Computed values

formula, symmetry, case, functional, remark, result, expt.
CsSn2Br5, I4/mcm, -, PET-OMAD-S (machine-learned potential), -, E_form -1.2 eV/atom, -
WReS₂Se₂, Pm, -, TPSS, -, N(E) within ~0.4 eV of EF 0.178 states/eV per atom, -
ZrFe₆Ge₆, P6/mmm, ISPIN = 1, r²SCAN, -, cell volume per atom 13 Å³/atom, ZrFe6Ge6 (P6/mmm): volume = 13.59 Å³/atom (diffraction)
Zr3GeO8, I-42m, +2.4% biaxial strain in the (001) plane, HSE06@PBE, -, calculated smallest direct gap 5.928 eV, -
CoNiAl₂, P4/mmm, biaxially strained by -1.2% in the (100) plane, PET-OMAD-S (machine-learned potential), -, cell volume per atom 11 Å³/atom, -
HfZrCl₈, P2, -, optB88-vdW, -, E_form -2.2 eV/atom, -
SnGe₃C₄, P3m1, with the lattice vectors of SnSi₃C₄, GGA-PBEsol, -, mean NN distance 1.929 Å; average nearest-neighbor distance at the 4-coordinate Ge site 1.938 Å, -
delta′-LiAl₃, Pm3̄m, uniaxially strained by -0.75% along [111], CHGNet 0.3.0 (machine-learned potential), -, "E_strained − E_unstrained 0.186 meV atom⁻¹; σ (uniaxial, tension positive) -0.505 GPa", -
TiO₂, P6₂22, biaxially strained by +2% in the (101̄0) plane, optB88-vdW, -, cell volume per atom 20 Å³/atom, unstrained TiO2 (P42/mnm): volume = 10.41 Å³/atom (diffraction)
HfZr₃O₈, C2/m, -, GGA-PBE, -, lowest optical phonon frequency at Γ (imaginary shown as negative) 88.38 cm⁻¹, -
Ti₂ZrMoC₄, C2/m, biaxially strained by +1.5% in the (001) plane, GGA-PBE, -, N(E) within ~0.2 eV of EF 0.351 states/eV per atom, -
HgMg₂SeTe₂, I4̄m2, -, GGA-PBE, -, K0 37 GPa, -
CaTiO3, P4mm, -, GW (G₀W₀@PBE), -, calculated band gap 4.0 eV, CaTiO3 (Pnma): band gap = 3.6 eV (approximate)
YSc₂In₂N₅, Cm, biaxially strained by +1% in the (001) plane, GGA-PBEsol, -, me* 0.47 m_e, -
thortveitite (Sc₂Si₂O₇), C2/m, biaxially strained by +3% in the (001) plane, PET-MAD-S 1.6 (machine-learned potential), -, E_strained − E_unstrained 14.74 meV atom⁻¹; average in-plane stress (σxx + σyy)/2 (tensile > 0) 6.689 GPa, -
PtTe, R3̄m, -, PET-OMat-S (machine-learned potential), -, cell volume per atom 24 Å³/atom, volume = 22.65 Å³/atom (diffraction)
Ge₃SiO₈, P2/m, biaxially strained by +0.8% in the (010) plane, PBE+D3(BJ), -, me* 0.28 m_e, -
Ba₂YNbO₆, Fm3̄m, biaxially strained by +0.75% in the (001) plane, HSE06@PBE, -, calculated smallest direct gap 4.824 eV, "unstrained Ba2YNbO6 (Fm-3m): band gap = 3.8 eV (powder, diffuse reflectance)"
Ni₄SiGe₃, Pm, "+2% strain along [001], no Poisson relaxation", GGA-PBEsol, -, "N(E) within ~0.2 eV of EF 0.317 states/eV per atom; E_strained − E_unstrained 2.971 meV atom⁻¹; σ (uniaxial, tension positive) 4.037 GPa", -
VMoN2, P-3m1, -1.2% biaxial strain in the (0001) plane, MACE-MPA-0 (machine-learned potential), -, cell volume per atom 9 Å³/atom, -
Ti₂IrRuSi₄, Pm, -, r2SCAN+rVV10, -, N(E) within ~0.2 eV of EF 0.553 states/eV per atom, -
YSc₃P₄, R3̄m, -, PET-OMAD-S (machine-learned potential), without LO-TO splitting, highest-frequency Γ mode without LO–TO splitting 353 cm⁻¹, -
La2TaNbO8, C2, on the lattice of Y2TaNbO8, r²SCAN, -, mean NN distance 1.952 Å; average nearest-neighbor distance at the 8-coordinate La site 2.397 Å, -
cubic PbF₂, -, -, GGA-PBEsol, -, calculated density 7.971 g cm⁻³; mean NN distance 2.550 Å; cell length a 5.890 Å; average nearest-neighbor distance at the 8-coordinate Pb site 2.550 Å, "density = 7.79 g/cm³ (fluorite, 300 K, X-ray density), a = 5.94 Å (β, fluorite)"